Benchmark for SmMgTl (P-62m)

Volume
- experiment: 25.92 Å³/atom (diffraction)
- calculated, GGA-PBE: 26.8 Å³/atom
- calculated, r²SCAN: 26.3 Å³/atom
- calculated, r2SCAN+rVV10: 25.94 Å³/atom